Computed values

formula & symmetry & case & lab value & method & result \\
\hline
pyrite FeS2 & Pa-3 & - & volume = 13.24 Å³/atom (diffraction) & OFR2 & volume 13.0 Å³/atom \\
rock salt RbF & - & - & formation enthalpy = -557.7 kJ/mol, or -2.89 eV/atom (298 K) & vdW-DF3-opt2 & formation energy from the elements -2.81 eV per atom \\
cubic RbBH$_4$ & #216 & - & RbBH4 (Fm-3m): formation enthalpy = -246 kJ/mol (298 K) & B3LYP & formation energy from the elements -0.48 eV per atom \\
D022 VAl$_3$ & #139 & - & a = 3.78, c = 8.321 Å (D022) & PBE & lattice constant a 3.768 Å; c-axis lattice parameter 8.312 Å \\
ZnIn$_2$Te$_4$ & #82 & geometry optimized at the r²SCAN+rVV10 level & smallest direct gap = 1.87 eV (reflectivity) & G₀W₀@r2SCAN & calculated direct gap E$_g$^dir 1.94 eV \\
C15 ZrCo$_2$ & #227 & - & formation enthalpy = -107 kJ/mol (298 K, direct synthesis calorimetry) & BEEF-vdW, with its ensemble's spread & formation energy from the elements -0.29 eV per atom \\
Bi$_4$GeTe$_7$ & #164 & - & band gap = 0.21 eV (powder, temperature dependence of resistivity in the intrinsic region) & rev-vdW-DF2 & calculated direct gap E$_g$^dir 0.41 eV \\
face-centered cubic Ag & - & - & a = 4.09 Å (fcc, in calcined multiphase oxide composite powder, XRD Rietveld refinement) & MS2 & lattice constant a 4.060 Å \\